HfVSe2Te2, sheet
functional: rVV10
density of states N(E) averaged over approximately E_F ± 0.2 eV: 0.470 states/eV per atom
spin polarisation near the Fermi level: 61.75 %
max. atomic spin moment m_s: 1.374 μB

Na3AuH4O4 (space group Cm, monoclinic)
functional: GGA-PBEsol
volume: 10.2 Å^3/atom

ZrSi2C2Sn (space group Imm2, orthorhombic)
functional: GGA-PBEsol
density of states N(E) averaged over approximately E_F ± 0.2 eV: 0.523 states/eV per atom

LiMg6InO8 (space group P4/mmm)
functional: PET-OMat-S+D3(BJ) (machine-learned potential)
shear modulus (VRH average): 103.8 GPa
VRH Young's modulus: 254.3 GPa
C11: 278.8 GPa
C12: 94.07 GPa
C13: 96.99 GPa
C33: 257.0 GPa

Zn3P2O8 (space group C2/c), +2.4% uniaxial strain along [001]
functional: GGA-PBE
E_strained − E_unstrained: 0.857 meV per atom
uniaxial stress (+ tensile, − compressive): 1.064 GPa

Ge-I
functional: GGA-PBEsol
density of states N(E) averaged over approximately E_F ± 0.2 eV: 0.018 states/eV per atom
shear modulus (VRH average): 47.92 GPa
VRH Young's modulus: 116.2 GPa
C11: 114.4 GPa
C12: 43.75 GPa
C44: 58.77 GPa
experiment: shear modulus = 55.3 GPa, Young's modulus = 128 GPa, C11 = 128.5 GPa (cubic, 298 K), C12 = 48.23 GPa (single crystal, 298 K), C44 = 67.1 GPa (at room temperature, by ultrasonic waves, on a single crystal)

HfTiSe4 (space group Cmmm), +1.5% uniaxial strain along [100]
functional: PET-MAD-S 1.6 (machine-learned potential)
E_strained − E_unstrained: 2.412 meV per atom
uniaxial stress (+ tensile, − compressive): 2.113 GPa

Mn2AuZn (space group P4/mmm), -1% uniaxial strain along [110]
functional: GGA-PBEsol
magnetic moment per atom: 0.00 Bohr magnetons per atom

AuZn2Ga2 (space group Ccc2, orthorhombic)
functional: PBEsol+D3(BJ)
remark: doubtful: it includes the strain energy of another functional's geometry
E_f: 0.03 eV/atom

MnZnO2 (space group Cm, monoclinic)
functional: GGA-PBEsol
unit-cell parameter a: 5.485 Å
cell length b: 3.274 Å
unit cell dimension c: 5.408 Å
calculated density: 5.210 g/cm3
⟨d_NN⟩: 1.974 Å
β angle of the conventional unit cell: 90.66 degrees

AlIn2GaN4 (space group Cm, monoclinic), [010]–[100] shear strain: +2.25%
functional: GFN1-xTB (tight binding)
E_strained − E_unstrained: 0.741 meV per atom
tangential stress: 0.717 GPa

ScInGaN3 (space group C2/m, monoclinic)
functional: DFT-LDA
E_f: -0.83 eV/atom

RbFe4O5F (space group C2/m, monoclinic)
functional: r2SCAN meta-GGA
max. atomic spin moment m_s: 3.850 μB

Ta2Mo3C5 (space group P-6m2, hexagonal)
functional: revTPSS
density of states N(E) averaged over approximately E_F ± 0.2 eV: 0.420 states/eV per atom

CoRuGeSi (space group P4mm)
functional: PET-OMat-S (machine-learned potential)
shear modulus (VRH average): 52.50 GPa
VRH Young's modulus: 143.5 GPa
Poisson's ratio (Voigt–Reuss–Hill average): 0.367
longitudinal sound velocity v_l (polycrystalline): 5.508 km/s
v_t (polycrystal): 2.525 km/s
Θ_D (elastic): 358.9 K

BePdF6 (space group R-3, rhombohedral), (0001) in-plane biaxial strain of -3.6%
functional: HSE06@PBE
calculated electronic band gap: 3.73 eV

MnFePd6 (space group P4/mmm, tetragonal)
functional: GGA-PBEsol
density of states N(E) averaged over approximately E_F ± 0.2 eV: 0.710 states/eV per atom
spin polarisation near the Fermi level: -16.77 %
max. atomic spin moment m_s: 3.800 μB

NaFeHf2O6 (space group Amm2)
functional: HSE06 hybrid DFT
remark: not the ground state
magnetic moment per atom: 0.50 Bohr magnetons per atom

MgAl2H8, isolated sheet
functional: r2SCAN meta-GGA
electron effective mass m*: 0.40 m_e

CoNiTaSi (space group P4mm, tetragonal)
functional: DFT-LDA
calculated electronic band gap: 0.00 eV

PbTaCSn (space group P3m1, trigonal)
functional: GGA-PBE
remark: doubtful
unit cell dimension c: 8.888 Å

GdPrIr2Al4 (space group Immm, orthorhombic)
functional: PBE+U
volume: 20.6 Å^3/atom

Cu2FeF6 (space group P4_2/mnm, tetragonal)
functional: r2SCAN meta-GGA
max. atomic spin moment m_s: 4.170 μB

Ag3VO4 (space group P-1, triclinic)
functional: PET-OMAD-S (machine-learned potential)
volume: 14.0 Å^3/atom
experiment: Ag3VO4 (C2/c): volume = 14.58 Å³/atom (100 K, diffraction)